formula  symmetry  case  method  remark  result  lab value
Hf₃MoCN₃  Pm-3m  -  MACE-MPA-0 (machine-learned potential)  -  heat of formation -1.2 eV atom⁻¹  -
MgGeP₂O₈  C2/m  -  PET-OMAD-S (machine-learned potential)  -  lowest zone-centre optic mode frequency (negative when imaginary) 160.6 cm-1; κl,avg (300 K) 8.711 W/mK; Tr(κL)/3 at room temperature with zero isotopic mass variance 8.817 W/mK  -
TiZr₃ intermetallic  Pmm2  -  WC  -  electronic DOS in a window of about ±0.2 eV centered on the Fermi energy 1.158 states/eV per atom  -
Ba2CaSrTaNbO9  P3m1  -  N12  doubtful  hole effective mass (harmonic mean over directions) 2.109 m0  -
hexagonal GaN  -  -  TM  -  V/N 11 Å³/atom  volume = 11.52 Å³/atom (diffraction)
HfNbMo₆ intermetallic  P4/mmm  -  r2SCAN  -  electron-phonon resistivity at 300 K 7 uOhm cm  -
rock-salt TaC  -  -0.8% (110) biaxial strain  HSE06  -  electronic DOS in a window of about ±0.2 eV centered on the Fermi energy 0.248 states/eV per atom; avg. Fermi velocity vF 11.98 10⁵ m/s; E_strain 3.162 meV/atom; mean biaxial stress (tension positive) -5.923 GPa  -
Pd₃Pt₅Ag intermetallic  Imm2  -  HSE12s  -  electronic DOS in a window of about ±0.4 eV centered on the Fermi energy 0.855 states/eV per atom; Pt₈Ag–Pd₈Ag mixing energy (I4/mmm endmembers as reference) -5.537 meV/atom  -